First-principles data

Zn3SSe2 in #156, uniaxial strain ε = +1% along [1-100]
functional: Stillinger-Weber (force field)
V/N: 22 Å³ per atom

TaIrV in #62
functional: DFT (PBEsol)
bulk modulus K: 249 GPa

defect pyrochlore AgTaO3
functional: r2SCAN meta-GGA
V/N: 14 Å³ per atom
measured: AgTaO3 (R3c): volume 12.10 Å³/atom (diffraction)

InAl2N3 in #8
functional: DFT (PBE)
crystal density: 4.735 g/cm^3
mean NN distance: 1.942 Å
a-axis length: 12.07 Å
cell parameter along the b axis: 3.260 Å
unit cell dimension c: 7.795 Å
lattice angle β of the conventional cell: 105.3 deg

KLiNb2O6 in R32
functional: DFT (PBE)
calculated Eg: 2.0 eV

Cd3In2SnO8 in #8
functional: MACE-MPA-0 (machine-learned potential)
remark: without LO-TO splitting
highest phonon wavenumber at q = 0 (without LO–TO splitting): 606 cm⁻¹

ordered Hf0.5Zr0.5O2 in #7
functional: optB88-vdW
average electron effective mass: 1.43 m₀

ordered Ni2Si0.5Ge0.5 in #187
functional: MACE-MPA-0 (machine-learned potential)
V/N: 11 Å³ per atom

NbReS4, 2D sheet
functional: DFT (PBEsol)
E_vac − E_VBM: 5.8 eV

NaCrSe2 in #166, under biaxial strain of +1% in the (0001) plane
functional: MACE-MPA-0 (machine-learned potential)
energy relative to the unstrained structure: 1.492 meV per atom
⟨σ∥⟩ (tension positive): 1.100 GPa

Al6Sb5As in #6, uniaxial strain ε = +3% along [100]
functional: DFT-LDA
calculated Eg: 0.5 eV

MgHgZn2O4 in #156
functional: DFT (PBE)
remark: without LO-TO splitting
highest phonon wavenumber at q = 0 (without LO–TO splitting): 557 cm⁻¹

ordered AlP0.5As0.5 in #115, keeping the Ga2PAs lattice
functional: DFT (PBE)
elastic modulus C33: 112.2 GPa
elastic modulus C44: 56.15 GPa
ν (Hill average): 0.241
polycrystalline longitudinal sound velocity: 6.626 km/s
transverse elastic wave velocity in the polycrystal: 3.871 km/s
θD from the mean sound velocity: 453.1 K

CoFe in P-6m2
functional: DFT (PBEsol)
remark: not the ground state
average DOS within approximately ±0.2 eV of the Fermi level: 1.539 states/eV per atom
spin polarization near EF: -60.58 %
largest local spin magnetic moment μ_spin: 2.423 μ_B
measured: Fe0.5Co0.5 (B2, Pm-3m): ordered moment 3 μB (for Fe, ordered alloy, approximate value, polarised neutron diffraction)

HfTa2Nb2N5 in #107
functional: DFT (PBE)
E_form: -1.1 eV/atom

HfSSe in #156, under biaxial strain of -0.5% in the (0001) plane
functional: GW (G0W0@PBE)
calculated direct gap Eg,dir: 2.338 eV

Cs3Fe2F7 in #139
functional: r2SCAN meta-GGA
net magnetization: 0.0 Bohr magnetons per atom

V2WTi in #225
functional: PET-OMat-S (machine-learned potential)
V/N: 15 Å³ per atom

Ga3InAs3Sb in #8
functional: r2SCAN meta-GGA
crystal density: 5.439 g/cm^3
mean NN distance: 2.499 Å
a-axis length: 13.77 Å
cell parameter along the b axis: 4.168 Å
unit cell dimension c: 7.244 Å
lattice angle β of the conventional cell: 99.92 deg

VNbO4 in #51, uniaxial strain ε = +3% along [010]
functional: r²SCAN+D3(BJ)-ATM
average DOS within approximately ±0.4 eV of the Fermi level: 0.338 states/eV per atom
spin polarization near EF: 60.60 %
largest local spin magnetic moment μ_spin: 1.144 μ_B

Zn5S2SeTe2 in #160
functional: DFT-LDA
calculated direct gap Eg,dir: 0.347 eV

PbWS2Se2 in #10
functional: r²SCAN+rVV10
remark: doubtful
average DOS within approximately ±0.2 eV of the Fermi level: 0.272 states/eV per atom

Ti5Pt5Ge3Si2 in #160, under biaxial strain of +2.4% in the (0001) plane
functional: SevenNet-0 (machine-learned potential)
energy relative to the unstrained structure: 7.637 meV per atom
⟨σ∥⟩ (tension positive): 2.994 GPa

ordered CoGe0.25Si0.75 in #146, under biaxial strain of -1% in the (10-10) plane
functional: DFT (PBEsol)
energy relative to the unstrained structure: 2.931 meV per atom
⟨σ∥⟩ (tension positive): -4.339 GPa

SnSi2 in #164
functional: r2SCAN meta-GGA
a-axis length: 4.054 Å
unit cell dimension c: 10.25 Å
crystal density: 3.981 g/cm^3
mean NN distance: 2.461 Å
shortest Sn–X distance (X any atom): 2.586 Å

AlBP2 in #187
functional: PBE+D3(BJ)
remark: doubtful
Hill shear modulus: 24.28 GPa
E_VRH: 63.52 GPa
elastic modulus C11: 232.5 GPa
elastic modulus C12: 145.9 GPa
elastic modulus C13: 2.01 GPa
elastic modulus C33: 25.21 GPa

Ge5Si in #44, uniaxial strain ε = -1% along [100]
functional: PET-MAD-S 1.6 (machine-learned potential)
V/N: 22 Å³ per atom

NbAs in #109, uniaxial strain ε = +1.2% along [001]
functional: TPSS
V/N: 18 Å³ per atom
measured: unstrained NbAs (I41md): volume 17.39 Å³/atom (diffraction)

Rb2Ca2AsSb in P4mm, +0.5% biaxial strain in the (001) plane
functional: MACE-MPA-0 (machine-learned potential)
V/N: 38 Å³ per atom

cubic SrSnO3 in Pm-3m
functional: CHGNet 0.3.0 (machine-learned potential)
lowest Γ-point phonon frequency excluding acoustic modes (imaginary reported as negative): -71.26 cm⁻¹

ordered Ga0.75Al0.25N in #215
functional: HSE06 hybrid DFT
calculated direct gap Eg,dir: 3.534 eV
measured: Ga0.75Al0.25N (alloy, P63mc): band gap 3.95 eV (film, 106 nm, 300 K, spectroscopic ellipsometry)

Ta2Nb3N5 in R-3m
functional: PET-OMat-S (machine-learned potential)
elastic modulus C44: 148.6 GPa
ν (Hill average): 0.388
polycrystalline longitudinal sound velocity: 5.865 km/s
transverse elastic wave velocity in the polycrystal: 2.508 km/s
θD from the mean sound velocity: 379.5 K